crystal & symmetry & system & functional & remark & result & observed \\
\hline
hexagonal CaCuGe (calcium copper germanide) & P$\bar{6}$m2, hexagonal & - & r²SCAN & - & root-mean-square band velocity at E$_F$ 7.87 10⁵ m/s; Drude plasma frequency for E ∥ a 4.42 eV; b-axis plasma energy ħω_p 4.42 eV; c-axis plasma energy ħω_p 6.53 eV & - \\
orthorhombic GeBrF & Pnma, orthorhombic & - & r²SCAN+rVV10 & - & modulus of elasticity in shear 12 GPa; E 28 GPa & - \\
tetragonal CaZr$_4$O$_9$ (calcium zirconium oxide) & P4/n, tetragonal & - & HSE & - & E$_{form}$ -3.5 eV per atom & - \\
orthorhombic Mg-Rh-Ga compound Mg$_4$RhGa$_3$ & Pmm2, orthorhombic & - & r²SCAN, with independent particles & - & imaginary part of the film's refractive index at 193 nm 1.85; Re(ñ) of the film at 193 nm 0.54; layer thickness d (OD = 3, λ = 193 nm) 64 nm & - \\
rhombohedral MoTi$_4$C$_4$N & R$\bar{3}$m, rhombohedral & - & r²SCAN+rVV10 & - & ρ$_{calc}$ 5.82 g/cm3; decomposition energy ΔE$_d$ (compound minus competing phases) 58 meV atom⁻¹; cohesive energy per atom 7.17 eV per atom; density of states at the Fermi level 0.33 per eV per atom & - \\
tetragonal Mg$_2$HgZn$_2$Se$_5$ (magnesium mercury zinc selenide) & I$\bar{4}$m2, tetragonal & - & r²SCANh & without LO-TO splitting & ω$_{max}$(Γ) 336 cm⁻¹ & - \\
magnesiochromite (Cr$_2$MgO$_4$) & - & - & r²SCAN+U+rVV10 & - & bulk modulus 191 GPa & bulk modulus 189 GPa (spinel) \\
hexagonal Pm-Er compound Pm$_3$Er & P6$_3$/mmc, hexagonal & (10$\bar{1}$0) facet & GGA-PBEsol & - & workfunction 3.2 eV & - \\
L12 Cu3Ag & Pm-3m & (110) surface & r²SCAN & - & workfunction 4.5 eV & - \\
orthorhombic Pt-Cu compound Pt$_7$Cu$_5$ & Pmm2, orthorhombic & - & r²SCAN & - & modulus of elasticity in shear 72 GPa; E 196 GPa & - \\
orthorhombic CdCu$_2$SiTe$_2$Se$_2$ & Fmm2, orthorhombic & - & r²SCAN & - & electronic contribution to the dielectric constant from r2SCAN 9.75 & - \\
monoclinic Sr$_4$Nb$_5$O$_{15}$ (strontium niobium oxide) & C2/m, monoclinic & (20$\bar{1}$) facet & r²SCAN & - & surface formation energy 1.3 J/m^2 & - \\
Sc5Ge2Se2 & Cmce & - & r²SCAN & - & net spin moment 0.3 μB/atom & - \\
orthorhombic Cs-Pd-Sn compound CsPdSn & Pnma, orthorhombic & - & r²SCAN+rVV10 & - & ρ$_{calc}$ 6.03 g/cm3; decomposition energy ΔE$_d$ (compound minus competing phases) -7 meV atom⁻¹; cohesive energy per atom 3.34 eV per atom; density of states at the Fermi level 0.20 per eV per atom & - \\
Tl2SeBr4 & I4/mmm & (112) surface & r²SCAN & - & surface formation energy 0.1 J/m^2 & - \\
cubic TiC$_2$O$_6$ & Pa$\bar{3}$, cubic & temperature: 300 & r²SCAN & - & largest principal value of the r2SCAN BTE lattice thermal conductivity tensor at room temperature 1.40 W/(m K); κ$_L$ (avg., isotopically pure, 300 K, r2SCAN-BTE) 1.40 W/(m K); 4-phonon to total scattering rate ratio for heat-carrying modes (phonon BTE, r2SCAN, 300 K) 32.0 %; Λ$_{50}$ at room temperature (phonon BTE, r2SCAN) 3.1 nm; r2SCAN phonon thermal conductivity in the a direction at room temperature from Boltzmann transport theory 1.40 W/(m K); r2SCAN lattice thermal conductivity κ$_L$ in the b direction at room temperature from the phonon Boltzmann equation 1.40 W/(m K) & - \\
tetragonal Ba$_2$CuUO$_6$ (barium copper uranium oxide) & I4/m, tetragonal & - & r²SCAN+U & - & mean atomic volume 15 A^3/atom & - \\
orthorhombic LiSnI$_3$ (lithium tin iodide) & Cmc2$_1$, orthorhombic & - & HSE06+D3 & - & computed minimum direct band gap 2.84 eV; ρ$_{calc}$ 4.92 g/cm3; decomposition energy ΔE$_d$ (compound minus competing phases) 40 meV atom⁻¹ & - \\
trigonal Ca$_2$Bi$_2$Se$_5$ (calcium bismuth selenide) & P$\bar{3}$m1, trigonal & (0001) facet & r²SCAN & - & ionisation energy 6.3 eV & - \\
orthorhombic Mg$_2$CdO$_3$ (magnesium cadmium oxide) & Cmc2$_1$, orthorhombic & - & HSE & - & computed VBM–CBM gap 3.4 eV & - \\
CsCl-type CoFe & - & - & r²SCAN, for the best-conducting or the mean polarisation & above a zero of ε1 at 2.11 eV that is too damped to count & lowest plasmon energy (best-conducting or mean polarization) 8.93 eV & - \\
orthorhombic Sr-Zn-Al compound Sr$_3$Zn$_3$Al & Cmcm, orthorhombic & spin-orbit: if heavy & phonons alone in r²SCAN, at 300 K & - & r2SCAN electron-phonon resistivity at room temperature, SOC-corrected where applicable 59.63 μΩ·cm; r2SCAN electron mean free path at room temperature, including any spin-orbit correction 4.6 nm & - \\
trigonal Hf$_3$TiIn$_2$C$_2$ (hafnium titanium indium carbide) & P3m1, trigonal & - & r²SCAN & - & mean atomic volume 17 A^3/atom & - \\
hexagonal Fe-Co-Ga compound Fe$_2$Co$_3$Ga & P$\bar{6}$2m, hexagonal & double counting: fixed, bands: r2scan, kelvin: 600, wavelength: 5000 & r²SCAN+DMFT at 600 K with a fixed double counting & - & paramagnetic gap from the DMFT optics calculation 0.0 eV; DMFT reflectance at 5000 nm 86 %; DMFT absorption coefficient at 5000 nm 33.8 per μm; optical spectral weight ratio SW_DMFT/SW_band (0.5 eV cutoff) 92 %; flat-surface solar absorptivity calculated by DMFT 31.8 %; visible light transmittance of a 10 nm metal film (DMFT) 22 % & - \\
trigonal Ca$_2$VO$_3$ (calcium vanadium oxide) & P$\bar{3}$m1, trigonal & - & r²SCAN+U & - & Λ$_{50}$ (r2SCAN+U phonon BTE, 300 K) 33.2 nm; four-phonon contribution to the total scattering rate of heat-carrying phonons at room temperature (BTE, r2SCAN+U) 6.7 % & - \\
gamma-Fe$_2$SiO$_4$ & Fd$\bar{3}$m, cubic & - & r²SCAN+U with the gap of HSE06, with independent particles & - & imaginary part of the film's refractive index at 248 nm 0.14; Re(ñ) of the film at 248 nm 2.13 & - \\
tetragonal CaAc$_2$Ge$_2$ (calcium actinium germanide) & P4/mbm, tetragonal & (210) facet & r²SCAN+rVV10 & - & workfunction 3.4 eV & - \\
orthorhombic Mg$_2$HgS$_3$ (magnesium mercury sulfide) & Cmc2$_1$, orthorhombic & - & r²SCAN & - & bulk modulus 59 GPa & - \\
trigonal Fe$_2$Al$_4$O$_9$ (iron aluminum oxide) & P$\bar{3}$c1, trigonal & - & r²SCAN & - & ρ$_{calc}$ 4.45 g/cm3; decomposition energy ΔE$_d$ (compound minus competing phases) 56 meV atom⁻¹; cohesive energy per atom 6.00 eV per atom & - \\
cubic MgTe (magnesium telluride) & Fm$\bar{3}$m, cubic & - & r²SCAN & - & computed VBM–CBM gap 1.0 eV & MgTe (phase not stated): band gap 3.49 eV \\
tetragonal SnCd$_2$SiAs$_4$ & I$\bar{4}$, tetragonal & - & r²SCAN with spin-orbit coupling & - & overall single-axis fraction of the VBM spin texture (r2SCAN) 50 %; CBM spin splitting (r2SCAN) 0.000 meV; r²SCAN linear spin-splitting constant α$_{CBM}$ 0.03 eV Å; Rashba contribution to the spin texture at the conduction band edge (r2SCAN) 0.00 %; valley splitting energy at the top of the valence band with the r2SCAN meta-GGA 0.000 meV & - \\
tetragonal Ca-Mg-Cu compound CaMg$_4$Cu$_2$ & P4$_2$/mnm, tetragonal & - & r²SCAN & - & mean atomic volume 21 A^3/atom & - \\